DFT results

## MnScN2 [P4/nmm]
r2SCAN meta-GGA results
average volume per atom: 10.4 Å³ per atom

## CaTiO2 [R-3m]
r²SCAN+U results
average volume per atom: 12.0 Å³ per atom

## AgHf2Se4 [P2/c]
r²SCAN+rVV10 results
average volume per atom: 24.1 Å³ per atom

## monoclinic CrO<sub>5</sub>Ru [P2<sub>1</sub>]
r²SCAN+rVV10 results
average volume per atom: 10.5 Å³ per atom

## orthorhombic copper stannate [Ibca]
r²SCAN+rVV10 results
average volume per atom: 11.5 Å³ per atom

## trigonal Hf<sub>2</sub>NPSe [P-3m1]
r²SCAN+rVV10 results
average volume per atom: 18.4 Å³ per atom

## W3RhP2 [I-4m2]
r²SCAN+rVV10 results
average volume per atom: 14.6 Å³ per atom

## triclinic Mn<sub>2</sub>Na<sub>2</sub>Ni<sub>3</sub>O<sub>10</sub>Sn<sub>2</sub> [P-1]
r2SCAN meta-GGA results
average volume per atom: 11.1 Å³ per atom

## Sr2LaO3 [P-3m1]
r2SCAN meta-GGA results
average volume per atom: 19.6 Å³ per atom

## orthorhombic La<sub>2</sub>O<sub>7</sub>W [Pnma]
r²SCAN+rVV10 results
average volume per atom: 12.9 Å³ per atom

## hexagonal Ga<sub>2</sub>Pt<sub>2</sub>Te<sub>5</sub> [P6<sub>3</sub>/mmc]
r²SCAN+rVV10 results
average volume per atom: 26.7 Å³ per atom

## CuGeC [P3]
r2SCAN meta-GGA results
average volume per atom: 15.8 Å³ per atom

## monoclinic Cu<sub>2</sub>VW [P2<sub>1</sub>/m]
r2SCAN meta-GGA results
average volume per atom: 13.1 Å³ per atom

## orthorhombic CdCs<sub>2</sub>Ge<sub>4</sub> [Fddd]
r2SCAN meta-GGA results
average volume per atom: 38.4 Å³ per atom

## Ga2SiTe5 [Cc]
r²SCAN+rVV10 results
average volume per atom: 31.6 Å³ per atom

## rhombohedral N<sub>4</sub>SiWZn [R3m]
r2SCAN meta-GGA results
average volume per atom: 11.5 Å³ per atom

## orthorhombic AsScTe<sub>3</sub>Zr [Pmmm]
r2SCAN meta-GGA results
average volume per atom: 25.8 Å³ per atom

## triclinic Ag<sub>8</sub>La<sub>2</sub>O<sub>11</sub>Sn<sub>2</sub> [P1]
r²SCAN+rVV10 results
average volume per atom: 15.2 Å³ per atom

## rhombohedral AlGa<sub>4</sub>Mn<sub>3</sub>Y<sub>4</sub> [R3m]
r2SCAN meta-GGA results
average volume per atom: 19.8 Å³ per atom

## monoclinic Al<sub>3</sub>C<sub>2</sub>N [Cm]
r2SCAN meta-GGA results
average volume per atom: 11.1 Å³ per atom

## tetragonal CoGePd<sub>2</sub> [I4/mmm]
r2SCAN meta-GGA results
average volume per atom: 13.9 Å³ per atom

## monoclinic FeLi<sub>2</sub>S<sub>5</sub>Y<sub>2</sub> [C2/m]
r2SCAN meta-GGA results
average volume per atom: 19.3 Å³ per atom

## hexagonal CuS<sub>2</sub>Sc [P6<sub>3</sub>/mmc]
r2SCAN meta-GGA results
average volume per atom: 21.7 Å³ per atom
experiment: CuS2Sc (P3m1): volume = 18.40 Å³/atom (diffraction)

## hexagonal AsCaLi [P-62m]
r2SCAN meta-GGA results
average volume per atom: 20.9 Å³ per atom